Benchmark for C11H8FNO (P-1)

Volume. Calculations give 9.32 Å³/atom with r2SCAN+rVV10. Experiment gives 10.22 Å³/atom (293 K, diffraction).